formula  symmetry  system  functional  volume per atom [Å^3/atom]  experiment
Hf2Nb2WC5  R3m  R3m order with 10% unlike pairs  DFT-PBEsol  11.3  -
orthorhombic HgBr2  Cmc2_1  -  rev-vdW-DF2  32.6  volume = 32.73 Å³/atom (diffraction)
AuAg2S2  I4/mmm  -  vdW-DF  22.6  -
orthorhombic CrSi  P2_12_12_1  -  DFT-r2SCAN  11.8  CrSi (P213): volume = 12.33 Å³/atom (diffraction)
monoclinic PtSnS2Te2  P2/m  +2.4% biaxial strain in the (001) plane  rev-vdW-DF2  25.8  -
Sn5STe4  Imm2  -  MACE-MPA-0 (machine-learned potential)  31.6  -
tetragonal SnMoTi2  P4_2/mmc  -  DFT-r2SCAN  17.2  -
tetragonal Pd2TiZr  P4/mmm  -0.5% biaxial strain in the (001) plane  DFT-PBEsol  16.5  -
orthorhombic Ag2TeS  Cmc2_1  -  DFT-r2SCAN  24.9  -
triclinic C10H12P2O4  P-1  -  rVV10  10.4  -
Ca3Cu2O5  Immm  -1% biaxial strain in the (010) plane  DFT-PBEsol  11.8  -
monoclinic Y2SrSe4  P2/m  -  DFT-HSE06  30.3  -
monoclinic SnCd2Se3S  Cm  -  DFT-r2SCAN  29.2  -
monoclinic C6H4BrNO3  P2_1/c  at 3 GPa  MACE-MPA-0+D3(BJ) (machine-learned potential)  10.9  C6H4BrNO3 (P21/c) at ambient pressure: volume = 12.58 Å³/atom (293 K, diffraction)
rhombohedral Ni3Te4  R-3m  -  PET-OMAD-S (machine-learned potential)  19.7  -
CrB-type ScSi  -  +3% biaxial strain in the (100) plane  mBEEF  18.8  -
trigonal InAl5P2As4  P3m1  -1% uniaxial strain along [1-100]  PET-OMAD-S (machine-learned potential)  22.7  -
rhombohedral H4PbAsCl3  R3  -  DFT-PBEsol  20.0  -
tetragonal W4Nb5  I4/mmm  -  OFR2  16.7  -
Zr6AlSnC2  Fm-3m  -  SOGGA  18.1  -
Pd2AuCuSn4  P-3m1  -  DFT-PBEsol  19.9  -
rhombohedral Ti2WSi2C5  R3m  at 10 GPa  DFT-PBEsol  11.3  -
rhombohedral CdPbSTe  R3m  at 0.5 GPa  DFT-PBEsol  26.0  -
rhombohedral YOI  R-3m  +2.4% biaxial strain in the (0001) plane  SevenNet-l3i5+D3(BJ) (machine-learned potential)  23.9  -
monoclinic HfSc5N6  C2/m  -0.5% uniaxial strain along [100]  DFT-r2SCAN  11.4  -
PbFCl-type GdOCl  -  -  SevenNet-0 (machine-learned potential)  17.9  -
monoclinic Cd2AgCu3Si2Se4Te4  C2  -  MACE-MPA-0 (machine-learned potential)  26.9  -
hexagonal Ga2Mo2C  P6_3/mmc  -  DFT-PBEsol  14.2  -
wurtzstannite ZnCu2SiSe4  -  at 1 GPa  DFT-PBEsol  20.5  -
monoclinic Sc2C2N4O  C2/c  -  DFT-r2SCAN  10.2  -
delafossite InAgO2  R-3m  -  DFT-r2SCAN  14.8  volume = 14.63 Å³/atom (diffraction)
tetragonal CoRu4Zr5  P4/mmm  at 6 GPa  DFT-r2SCAN  16.5  -